Simulation summary

rhombohedral BiFeO3 in R3c, No. 161; PBE0; computed largest E_g near the Fermi energy 4.086 eV; computed gap between the highest occupied and lowest unoccupied levels 4.086 eV; largest local magnetic moment (spin contribution) 4.130 μB [observed: ordered moment 3.8 μB (for Fe, approximate)]
CdZn2S3 in R3, No. 146, mercury on the zinc site (HgZn) (site 2 of 2), 1 in 8; HSE03; computed largest E_g near the Fermi energy 2.081 eV; computed gap between the highest occupied and lowest unoccupied levels 2.081 eV
ordered MoS0.5Se1.5 in P3m1, No. 156, niobium on the molybdenum site (NbMo) (next to 6 Se), 12.5% Nb; PBE; computed largest E_g near the Fermi energy 0.421 eV; computed gap between the highest occupied and lowest unoccupied levels 0.000 eV
Mg2Cd4Se3Te3 in P3m1, No. 156; PBE; computed largest E_g near the Fermi energy 0.647 eV; computed gap between the highest occupied and lowest unoccupied levels 0.647 eV
ordered Sn0.25Si0.75C in R3m, No. 160; HSE06@PBE; computed largest E_g near the Fermi energy 1.401 eV; computed gap between the highest occupied and lowest unoccupied levels 1.401 eV
Cd3ZnS2Se2 in Pm, Ga substituting for Cd (site 3 of 3), 1 in 12; WC; computed largest E_g near the Fermi energy 0.555 eV; computed gap between the highest occupied and lowest unoccupied levels 0.000 eV
WMo3Se5Te3 in P3m1, No. 156, neutral selenium-on-tellurium antisite defect (SeTe) (site 1 of 3), 36-atom cell; PBE0@PBE; computed largest E_g near the Fermi energy 1.646 eV; computed gap between the highest occupied and lowest unoccupied levels 1.646 eV
trigonal Se; HSE06@PBE; computed largest E_g near the Fermi energy 1.741 eV; computed gap between the highest occupied and lowest unoccupied levels 1.741 eV [observed: band gap 1.74 eV (hexagonal, 300 K)]
wurtzite AlN in P63mc, neutral Li interstitial, 36-atom cell; PBE; computed largest E_g near the Fermi energy 4.001 eV; computed gap between the highest occupied and lowest unoccupied levels 0.000 eV [observed: undoped AlN (P63mc): band gap 6.28 eV]
OsAl2 in I4/mmm, neutral O interstitial, under -1.6% of biaxial strain in the (001) plane, 27-atom cell; PBE; computed largest E_g near the Fermi energy 0.400 eV; computed gap between the highest occupied and lowest unoccupied levels 0.400 eV
Pb4SnTe5 in C2/m; MS2; computed largest E_g near the Fermi energy 0.625 eV; computed gap between the highest occupied and lowest unoccupied levels 0.625 eV [observed: Pb0.8Sn0.2Te (alloy, Fm-3m): band gap 0.21 eV (300 K, p-type, near-surface region, from extrapolation of capacitance curve, electrolyte capacitance-voltage)]
Al4Sb3As in P-43m, neutral Sb-on-Al antisite, 32-atom cell; HSE06@PBE; computed largest E_g near the Fermi energy 0.715 eV; computed gap between the highest occupied and lowest unoccupied levels 0.715 eV
MoSeTe in R3m, No. 160; HSE06@PBE (remark: doubtful: differences from other cells or methods may come from unequal k-meshes, smearings or other settings); computed largest E_g near the Fermi energy 1.036 eV; computed gap between the highest occupied and lowest unoccupied levels 1.036 eV
WSeS in P-3m1, No. 164; HSE06@PBE; computed largest E_g near the Fermi energy 1.325 eV; computed gap between the highest occupied and lowest unoccupied levels 1.325 eV [observed: WSeS (P3m1): optical gap 1.89 eV (film, 1 layer, 4 K, reflectance contrast and photoluminescence)]
WS2 in P63/mmc, No. 194, neutral sulfur vacancy (VS), 24-atom cell; HSE06 (remark: doubtful: the step to a band edge, which was taken from another method's bands, may not hold here); computed largest E_g near the Fermi energy 0.934 eV; computed gap between the highest occupied and lowest unoccupied levels 0.934 eV [observed: undoped WS2 (P63/mmc): band gap 1.35 eV (indirect)]
Li4GeO4 in Cmcm, No. 63, neutral oxygen vacancy (VO) (site 2 of 2), 36-atom cell; AM05; computed largest E_g near the Fermi energy 3.158 eV; computed gap between the highest occupied and lowest unoccupied levels 3.158 eV
Li3MnO2F2 in Cmmm, No. 65, platinum on the manganese site (PtMn), 1 in 4; HSE03; computed largest E_g near the Fermi energy 1.205 eV; computed gap between the highest occupied and lowest unoccupied levels 0.278 eV; total spin magnetic moment of the cell 3 μB; largest local magnetic moment (spin contribution) 3.717 μB
wurtzite CdSe in P63mc, neutral Cd vacancy, 36-atom cell; PBEsol; computed largest E_g near the Fermi energy 0.659 eV; computed gap between the highest occupied and lowest unoccupied levels 0.000 eV [observed: undoped CdSe (hexagonal, P63mc): band gap 1.7 eV]
ScGaN2 in R-3m, neutral Ga vacancy, 28-atom cell; HSE06; computed largest E_g near the Fermi energy 2.264 eV; computed gap between the highest occupied and lowest unoccupied levels 0.000 eV; largest local magnetic moment (spin contribution) 0.342 μB
Sn4SSe7 in Pm, neutral S-on-Se antisite (site 2 of 7), 24-atom cell; HSE06@PBE; computed largest E_g near the Fermi energy 1.318 eV; computed gap between the highest occupied and lowest unoccupied levels 1.318 eV
HfZrO4 in I-4m2; HSE06; computed largest E_g near the Fermi energy 5.752 eV; computed gap between the highest occupied and lowest unoccupied levels 5.752 eV
PbF2 in R-3m, No. 166, selenium on the fluorine site (SeF), under -3% of biaxial strain in the (111) plane, 1 in 16; PBE; computed largest E_g near the Fermi energy 2.946 eV; computed gap between the highest occupied and lowest unoccupied levels 0.000 eV [observed: undoped PbF2 (CaF2 type, Fm-3m): band gap 5.0 eV (approximate)]
Na3Sb in Cmcm, No. 63, bismuth on the antimony site (BiSb), under -1.2% of biaxial strain in the (11-20) plane, 1 in 8; HSE06@PBE; computed largest E_g near the Fermi energy 1.073 eV; computed gap between the highest occupied and lowest unoccupied levels 1.073 eV [observed: Na3Sb (hexagonal, P63/mmc): band gap 1.1 eV (n-type photocathode)]
Al4Se3S in P3m1, Zn substituting for Al (site 2 of 4), 1 in 16; r²SCAN+D3(BJ)-ATM; computed largest E_g near the Fermi energy 1.171 eV; computed gap between the highest occupied and lowest unoccupied levels 0.000 eV
InGaS2 in P-6m2; HSE06; computed largest E_g near the Fermi energy 1.910 eV; computed gap between the highest occupied and lowest unoccupied levels 1.910 eV
ordered GaTe0.25Se0.75 in P3m1, No. 156; r²SCAN+D4; computed largest E_g near the Fermi energy 0.841 eV; computed gap between the highest occupied and lowest unoccupied levels 0.841 eV
Li2TaNbO6 in R3, No. 146, tungsten on the niobium site (WNb), 1 in 4; PBEsol; computed largest E_g near the Fermi energy 3.623 eV; computed gap between the highest occupied and lowest unoccupied levels 0.117 eV
CdMnS2 in R3m, No. 160, indium on the manganese site (InMn), 14.3% In; revPBE; computed largest E_g near the Fermi energy 0.287 eV; computed gap between the highest occupied and lowest unoccupied levels 0.000 eV [observed: undoped Mn0.5Cd0.5S (alloy): optical gap 2.24 eV (powder, direct-gap plot, (αhν)^2, diffuse reflectance Tauc plot)]
cubic Hf3N4 in I-43d, No. 220; LDA; computed largest E_g near the Fermi energy 0.956 eV; computed gap between the highest occupied and lowest unoccupied levels 0.956 eV [observed: band gap 2.05 eV (soft X-ray absorption and emission spectroscopy)]
ordered Ga0.5Al1.5O3 in P1, No. 1, silicon on the aluminum site (SiAl) (site 2 of 3), 1 in 9; optB88-vdW; computed largest E_g near the Fermi energy 3.181 eV; computed gap between the highest occupied and lowest unoccupied levels 0.000 eV [observed: Ga0.5Al1.5O3 (alloy, R-3c): band gap 7.88 eV (film, XPS energy-loss onset)]
cubic perovskite CsHgF3, calcium on the mercury site (CaHg), 1 in 7; HSE06@PBE; computed largest E_g near the Fermi energy 3.016 eV; computed gap between the highest occupied and lowest unoccupied levels 3.016 eV
Ga2Al3As4Sb in Cm, No. 8, zinc on the aluminum site (ZnAl) (next to 3 As and 1 Sb), 1 in 9; PBEsol; computed largest E_g near the Fermi energy 0.317 eV; computed gap between the highest occupied and lowest unoccupied levels 0.000 eV